Simulation summary

Zr3CN2 (P-3m1) / PET-MAD-S 1.6 (machine-learned potential) / E_f: -1.7 eV per atom
Mo2RuCu intermetallic (P4mm) / DFT (PBE) / D(E) averaged from about 0.2 eV below to about 0.2 eV above EF: 1.041 states/eV per atom / avg. Fermi velocity vF: 2.528 10⁵ m/s
TiRhAl2 intermetallic (P-6m2), lattice parameters set to TiAgAl2 values / r2SCAN meta-GGA / D(E) averaged from about 0.2 eV below to about 0.2 eV above EF: 0.797 states/eV per atom / avg. Fermi velocity vF: 3.160 10⁵ m/s / directionally averaged bare plasma frequency: 4.274 eV / Drude ħω_p (ab-plane component): 4.730 eV / c-axis Drude plasma frequency: 3.171 eV / direction-averaged ρλ: 10.91 10⁻¹⁶ Ω m²
B2 AuZn (Pm-3m), +1% uniaxial strain along [111], other dimensions held / r2SCAN meta-GGA / in-plane ρλ product: 8.217 10⁻¹⁶ Ω m² / c-axis resistivity scaling figure of merit (ρ0λ): 8.082 10⁻¹⁶ Ω m²
CsCl-type AgLi / PET-OMAD-S (machine-learned potential) / cell volume per atom: 15 Å^3/atom [experimental value: volume 15.90 Å³/atom (diffraction)]
GeO2 (I41/amd) / GW (G0W0@PBE) / calculated min. direct gap: 5.170 eV [experimental value: GeO2 (rutile, P42/mnm): band gap 4.68 eV]
Pt2Si (I4/mmm) / DFT (PBE) / cell volume per atom: 16 Å^3/atom [experimental value: volume 15.49 Å³/atom (diffraction)]
ordered Ta0.75Nb0.25 (Fm-3m) / DFT (PBE) / bulk modulus B: 190 GPa
cubic lead(II) fluoride / DFT (PBE) / bulk modulus B: 67 GPa [experimental value: bulk modulus 63 GPa (cubic, 296 K, adiabatic)]
Hf2CN (P4/mmm) / DFT (PBEsol) / cell volume per atom: 12 Å^3/atom
ScTiN2 (scandium titanium nitride) (P4/nmm), (2,2) superlattice / DFT (PBEsol) / cell volume per atom: 10 Å^3/atom
antifluorite Li2Se (Fm-3m) / DFT (PBE) / conduction-band effective mass: 0.37 m_0
rock salt scandium arsenide, (001) biaxial strain, ε = +1% / PET-OMAD-S (machine-learned potential) / cell volume per atom: 20 Å^3/atom [experimental value: unstrained ScAs (Fm-3m): volume 20.39 Å³/atom (diffraction)]
In2BP3 (I-4m2) / DFT (PBE) / Hill shear modulus: 40.05 GPa / polycrystalline Young's modulus (Hill): 102.8 GPa / elastic stiffness constant C11: 133.4 GPa / elastic stiffness constant C12: 34.29 GPa / elastic stiffness constant C13: 58.40 GPa
AuIn2 intermetallic (Fm-3m), (001) biaxial strain, ε = -1% / PBEsol+D3(BJ) / D(E) averaged from about 0.2 eV below to about 0.2 eV above EF: 0.318 states/eV per atom / avg. Fermi velocity vF: 11.94 10⁵ m/s / mean in-plane stress σ∥ (positive = tensile): -0.919 GPa
lead (I4_1/amd) / PET-OMAD-S (machine-learned potential) (remark: doubtful: the cell is unstable against strain in DFT) / elastic stiffness constant C11: -70.22 GPa / elastic stiffness constant C12: 154.3 GPa / elastic stiffness constant C13: 20.47 GPa / elastic stiffness constant C33: 69.49 GPa / elastic stiffness constant C44: 0.25 GPa